When AlCu (C2/m) is measured, the volume is 14.03 Å³/atom (diffraction). According to PET-OMat-S (machine-learned potential), hexagonal AlCu in P-6m2, No. 187 has a volume of 13.5 Å³/atom. In experiments on WB2 (P63/mmc), the volume is 8.91 Å³/atom (diffraction). According to MACE-MPA-0 (machine-learned potential), ω-WB$_2$ has a volume of 9.3 Å³/atom. At the r2SCAN+D3(BJ) level, Na4SSe in Amm2 shows a volume of 20.6 Å³/atom. At the DFT (PBE) level, triclinic MgH$_4$As$_2$O$_8$ in P-1, No. 2 shows a volume of 12.4 Å³/atom. According to Stillinger-Weber (force field), monoclinic ordered HgSe$_{0.4}$Te$_{0.6}$ in C2, No. 5 has a volume of 31.4 Å³/atom. At the DFT (PBEsol) level, trigonal BiGaN$_2$ in P3m1, No. 156 shows a volume of 15.7 Å³/atom. According to DFT-LDA, orthorhombic CdZnSnO$_4$ in Imma, No. 74 has a volume of 12.5 Å³/atom. According to DFT (PBEsol), CuCoTiO4 in Imma (-1.5% biaxial strain in the (001) plane) has a volume of 9.7 Å³/atom. At the DFT (PBE) level, tetragonal CSi$_3$ in P-4m2, No. 115 shows a volume of 14.8 Å³/atom. At the MACE-MPA-0 (machine-learned potential) level, trigonal CoAlNi in P3m1, No. 156 shows a volume of 11.9 Å³/atom. At the PBE+D3(BJ) level, rhombohedral BAlPSb in R3m, No. 160 (at 4 GPa) shows a volume of 16.9 Å³/atom. According to optB86b-vdW, TiSiC2 in P3m1 has a volume of 11.7 Å³/atom. When unstrained SrRuO3 (Pnma) is measured, the volume is 12.08 Å³/atom (diffraction). According to DFT (PBE), monoclinic SrRuO$_3$ in C2/m, No. 12 (+1% equibiaxial strain in (100)) has a volume of 13.2 Å³/atom. According to PET-MAD-S 1.6 (machine-learned potential), YScGaN3 in C2/m has a volume of 12.0 Å³/atom. According to MACE-MPA-0 (machine-learned potential), tetragonal CoPtSi$_4$ in I4$_1$/amd, No. 141 has a volume of 14.6 Å³/atom. According to MACE-MPA-0 (machine-learned potential), Sc3AlN4 in Pmmm (+0.75% biaxial strain in the (100) plane) has a volume of 10.9 Å³/atom. At the MACE-MPA-0 (machine-learned potential) level, monoclinic Ta$_3$W$_2$Ru$_5$ in P2/m, No. 10 (-2% equibiaxial strain in (001)) shows a volume of 15.3 Å³/atom. According to MACE-MPA-0 (machine-learned potential), tetragonal Ca$_2$Zr$_2$Ni$_3$O$_8$ in I4/mmm, No. 139 has a volume of 12.7 Å³/atom. At the PET-OMAD-S (machine-learned potential) level, Cd3Zn3C2Te2 in Cmm2 (+3.6% biaxial strain in the (001) plane) shows a volume of 20.2 Å³/atom. According to SevenNet-0 (machine-learned potential), CuBiTe2 in R-3m has a volume of 27.1 Å³/atom. According to PET-OMAD-S (machine-learned potential), HfZr2O6 in Immm (at 3 GPa) has a volume of 10.6 Å³/atom. According to r2SCAN meta-GGA, monoclinic ordered In$_{0.25}$Ga$_{0.75}$As$_{0.75}$Sb$_{0.25}$ in Cm, No. 8 (+1.5% [001] uniaxial strain) has a volume of 25.9 Å³/atom. At the r2SCAN+D3(BJ) level, trigonal ordered GaP$_{0.5}$As$_{0.5}$ in P3m1, No. 156 shows a volume of 21.4 Å³/atom. Experimentally, TiRh3 (Pm-3m) has a volume of 13.96 Å³/atom (diffraction). At the LAK level, cubic TiRh$_3$ in Pm-3m, No. 221 shows a volume of 14.7 Å³/atom. At the PET-OMat-S (machine-learned potential) level, Ga2AlBi3 in P63mc shows a volume of 33.8 Å³/atom. According to r2SCAN+D3(BJ), HfZrTi2Se8 in P2/m has a volume of 23.6 Å³/atom. According to GFN1-xTB (tight binding), RuCo2NiSi8 in C2/m (+0.5% biaxial strain in the (010) plane) has a volume of 14.6 Å³/atom. According to DFT (PBE), monoclinic SnSi$_2$O$_6$ in C2, No. 5 has a volume of 14.9 Å³/atom. According to r2SCAN meta-GGA, monoclinic LuScTa$_2$O$_8$ in Cm, No. 8 (-3% [100] uniaxial strain) has a volume of 14.1 Å³/atom. According to DFT (PBE), tetragonal MnFe$_3$ in P4/mmm, No. 123 (-2% equibiaxial strain in (110)) has a volume of 11.2 Å³/atom. At the DFT (PBE) level, orthorhombic Ti$_2$TaHfSi$_4$ in Pmmm, No. 47 (-1% equibiaxial strain in (001)) shows a volume of 15.6 Å³/atom. According to r2SCAN meta-GGA, tetragonal ordered SrZr$_{0.5}$Ti$_{0.5}$O$_3$ in I4/m, No. 87 has a volume of 13.0 Å³/atom.